compound, symmetry, system, theory, remark, result, experimental value
rock-salt CsF, Fm-3m, at 1 GPa, r²SCAN+rVV10, -, computed band gap 6.02 eV, "CsF (rocksalt, Fm-3m) at ambient pressure: band gap = 9.9 eV"
Cu2InScO4, P-31m, +3% uniaxial strain along [0001], PBE, -, effective mass of electrons 0.59 m₀, -
Cr2Ta4K2O13, "C2/m, no. 12", -, r2SCAN, -, highest spin magnetic moment among all atomic sites 3.700 Bohr magnetons, -
PtZnO3, "Cmcm, no. 63", -, r2SCAN, -, unit-cell parameter a 3.055 Å; b 9.545 Å; cell parameter along the c axis 7.083 Å; theoretical density 9.921 g/cm3; ⟨dNN⟩ 2.023 Å; shortest Zn–X distance (X in the first shell) 2.033 Å, -
Ni7Si4, "P-6m2, no. 187", -, PBE, -, ΔHf -0.47 eV per atom, -
ZrHf2GeO8, "R3m, no. 160", -, BLYP, -, directional harmonic mean hole mass ⟨1/mh*⟩⁻¹ 1.118 m₀, -
SnMg4SiO8, "P2/m, no. 10", -, rigid-ion Morse (force field), -, B0 157 GPa, -
NiCo3Si8, "Cmmm, no. 65", pressure: 5 GPa, PBEsol, -, unit-cell parameter a 7.457 Å; b 10.57 Å; cell parameter along the c axis 3.732 Å; theoretical density 5.197 g/cm3; ⟨dNN⟩ 2.275 Å; shortest Ni–X distance (X in the first shell) 2.302 Å, -
chalcopyrite copper indium sulfide, "I-42d, no. 122", -, PBEsol, doubtful: it includes the strain energy of another functional's geometry, ΔHf -0.51 eV per atom, formation enthalpy = -221.7 kJ/mol
YScO3, "R-3c, no. 167", pressure: 10 GPa, PBE, -, directional harmonic mean hole mass ⟨1/mh*⟩⁻¹ 0.814 m₀, -
K3CO3F, "R-3c, no. 167", +1% (10-10) biaxial strain, MACE-MPA-0 (machine-learned potential), -, cell volume per atom 17.3 Å^3/atom, unstrained K3CO3F (R-3c): volume = 16.27 Å³/atom (diffraction)
rock-salt hafnium nitride, -, -, PBE, -, density of states within about 0.2 eV of the Fermi energy 0.312 states/eV per atom; mean magnitude of the group velocity on the Fermi surface 10.65 10⁵ m/s; Voigt–Reuss–Hill shear modulus 161.9 GPa; isotropic Young's modulus in the Voigt–Reuss–Hill (VRH) scheme 404.9 GPa; stiffness matrix element C11 584.5 GPa; stiffness matrix element C12 113.3 GPa, "shear modulus = 174 GPa (rock salt), Young's modulus = 420 GPa (ceramic, 298 K, stoichiometric, porosity unknown), C11 = 679 GPa (295 K, neutron scattering), C12 = 119 GPa (295 K, neutron scattering)"
1T-titanium diselenide, -, -, LDA, -, density of states within about 0.2 eV of the Fermi energy 0.329 states/eV per atom; mean magnitude of the group velocity on the Fermi surface 4.258 10⁵ m/s, -
PbCdAs2, "P-4m2, no. 115", pressure: 4 GPa, SCAN, doubtful, density of states within about 0.2 eV of the Fermi energy 0.110 states/eV per atom, -
Ga3TeSeS, -, sheet, rSCAN, -, electron affinity (EA) 3.78 eV, -
GeSi5N8, R-3m, at 12 GPa, PBEsol, -, unit-cell parameter a 5.473 Å; cell parameter along the c axis 13.47 Å; theoretical density 4.634 g/cm3; ⟨dNN⟩ 1.798 Å; shortest Ge–X distance (X in the first shell) 1.935 Å; largest Ge–ligand distance in the first coordination shell 1.935 Å, -
ordered Mg0.5Zn0.5O, "Cm, no. 8", -1.5% (001) biaxial strain, PBEsol, without LO-TO splitting, maximum zone-center phonon frequency (no LO-TO splitting) 555 1/cm, -
ordered MoS1.75Se0.25, "P3m1, no. 156", -1.5% (0001) biaxial strain, PBE+D3(BJ), -, cell volume per atom 17.1 Å^3/atom, -
cubic La2O3, Ia-3, -, PBEsol, doubtful, directional harmonic mean hole mass ⟨1/mh*⟩⁻¹ 1.759 m₀, -
Ba2Cu3O4Cl2, I4/mmm, +0.75% shear strain between [001] and [100], PBEsol, -, density of states within about 0.4 eV of the Fermi energy 0.294 states/eV per atom; strain energy per atom -0.017 meV per atom; τ 0.107 GPa, -
Ga2AsBi, "P-4m2, no. 115", pressure: 1.5 GPa, optB86b-vdW, -, cell volume per atom 22.2 Å^3/atom, -
boron nitride, "Fmm2, no. 42", +0.75% (010) biaxial strain, HSE06@PBE, -, "computed direct gap Eg,dir 5.889 eV", "BN (hexagonal (layered), P63/mmc): smallest direct gap = 6.42 eV (film, 300 K, photocurrent excitation spectroscopy)"
InGaNAs, R3m, -, SevenNet-0 (machine-learned potential), -, softest optical mode frequency at q = 0 (negative if unstable) 38.51 1/cm, -
AlV6Sb, "Pm-3, no. 200", -, PBEsol, -, cell volume per atom 14.2 Å^3/atom, -
LuYLa2O6, "P3m1, no. 156", pressure: 3 GPa, PBE, -, unit-cell parameter a 3.776 Å; cell parameter along the c axis 11.77 Å; theoretical density 7.282 g/cm3; ⟨dNN⟩ 2.323 Å; shortest Lu–X distance (X in the first shell) 2.187 Å; largest Lu–ligand distance in the first coordination shell 2.231 Å, -
Sb2Te3, Immm, -, PBE+D3(BJ), -, density of states within about 0.2 eV of the Fermi energy 0.628 states/eV per atom; energy relative to the Pnma phase 67.43 meV per atom, -
AlInO3, "R32, no. 155", -, HSE06@PBE, -, computed band gap 3.90 eV, -
Al6NiCoRu, "P3m1, no. 156", -, PBE, doubtful: it includes the strain energy of another functional's geometry, ΔHf -0.34 eV per atom, -
TiSnS2Se2, "P2/m, no. 10", -, LDA, -, density of states within about 0.2 eV of the Fermi energy 0.275 states/eV per atom; Voigt–Reuss–Hill shear modulus 23.64 GPa; isotropic Young's modulus in the Voigt–Reuss–Hill (VRH) scheme 61.25 GPa; Poisson's ratio νH in the Hill approximation 0.295, -
Fe2BiTiO6, "R3, no. 146", -, r2SCAN, doubtful: it includes the strain energy of another functional's geometry, ΔHf -1.93 eV per atom, -
GaIn5Se6, -, ultrathin sheet, PBEsol, doubtful, VBM depth below vacuum 5.97 eV, -
InGa7P8, P3m1, +2% biaxial strain in the (0001) plane, LDA, -, effective mass of electrons 0.17 m₀, -